Within r2SCAN meta-GGA, MoO₃ (molybdenum trioxide) (Ama2) is found to have a magnetic moment per atom of 0.00 μB per atom.
Cr2C6SbTe2 (P-6m2) was studied in SCAN, where its ρ equals 4.67 g/cm³ and its density of states at the Fermi energy equals 0.18 per eV per atom.
Within r2SCAN meta-GGA, a (310) slab of Co₃Sn₇ (Im-3m) (spin-restricted) is found to have a surface energy γ of 0.63 J m⁻².
Within r2SCAN meta-GGA, fcc Fe₂₃B₆ is found to have a ρ of 7.44 g/cm³, a decomposition energy (negative if stable) of 33 meV/atom, a cohesive energy (E_coh) of 5.10 eV atom⁻¹ and a density of states at the Fermi energy of 0.51 per eV per atom. In experiments on it, the density is 7.38 g/cm³ (cubic).
Within r2SCAN+rVV10, a (2-1-13) slab of Li₂Mo₃Te₄ (R3) is found to have a surface energy γ of 0.51 J m⁻².
ordered In₀.₇₅Al₀.₂₅P (P-43m) was studied in HSE06 hybrid DFT, where its calculated minimum direct energy gap equals 2.07 eV. When In0.75Al0.25P (alloy, P63mc) is measured, the band gap is 2.05 eV (nanostructure, 300 K, cathodoluminescence).
Ca₂AgSi₂ (C2/m) was studied in r2SCAN meta-GGA, where its shear modulus equals 41 GPa and its Young's modulus E equals 100 GPa.
CdAu₂O₄ (I4₁/a) was studied in HSE06 hybrid DFT, where its calculated energy band gap equals 2.98 eV.